Calculated properties

anticotunnite Na2S by HSE06@PBE -> computed bandgap energy 3.23 eV
Ge4Si (C2/m), (100) surface, 17.1 Å film, hydrogen-capped by HSEsol (remark: doubtful: the cell's symmetry or starting geometry may have kept it from a lower structure) -> computed bandgap energy 1.31 eV; vs experiment: bulk Ge0.8Si0.2 (alloy, Fd-3m): band gap = 0.86 eV (single crystal)
ZrGa3, (100) film, about 10 Å thick, with Cd for the outermost Ga by GGA-PBE -> computed bandgap energy 0.00 eV
R-Nb2O5 (C2/m) by HSE06@PBE -> computed bandgap energy 4.36 eV; vs experiment: Nb2O5 (phase not stated): band gap = 3.4 eV (approximate)
InTe (I4/mcm) by r2SCAN meta-GGA -> computed bandgap energy 0.00 eV; vs experiment: band gap = 0.4 eV (tetragonal TlSe-type, 77 K, scanning tunnelling spectroscopy)
GaIn3Sb4 (Pmm2) by r2SCAN meta-GGA (remark: doubtful: so small a gap may close between the k-points) -> computed bandgap energy 0.08 eV
Al6As4SbP (010) surface (Cm), film 18.4 angstroms in thickness by HSE06@PBE -> computed bandgap energy 1.46 eV
In4AlP2As3 (100) surface (C2), film 9.4 angstroms in thickness by GGA-PBEsol -> computed bandgap energy 0.91 eV
CuAu-ordered InGaP2 by GW (G0W0 from PBE) -> computed bandgap energy 1.33 eV; vs experiment: Ga0.5In0.5P (alloy, F-43m): band gap = 1.9 eV (298 K, direct, random alloy (disordered Ga/In))
beta-MgCl2 (P-3m1), atomically thin sheet, 2-layer by PBE0@PBE -> computed bandgap energy 8.04 eV; vs experiment: bulk MgCl2 (R-3m): band gap = 7.5 eV (estimated from Cl K X-ray emission and absorption spectra)
SnGeS4 (P2/m), atomically thin sheet, thickness 1 layer by HSE06@PBE -> computed bandgap energy 1.74 eV
Sn5CGe4 (Imm2) by r2SCAN meta-GGA -> computed bandgap energy 0.00 eV
PdPtSe4O10 (P-1) by rVV10 -> computed bandgap energy 0.66 eV
Ga2SeS (P-3m1), atomically thin sheet, thickness 1 layer by HSE06@PBE -> computed bandgap energy 3.13 eV
Sn3PbSe4, atomically thin sheet by HSE06 hybrid DFT -> computed bandgap energy 1.33 eV
C (Fd-3m), (110) surface, 13.8 Å film, hydrogen-capped by HSE06@PBE -> computed bandgap energy 2.72 eV; vs experiment: C (diamond, Fd-3m): band gap = 5.47 eV (undoped)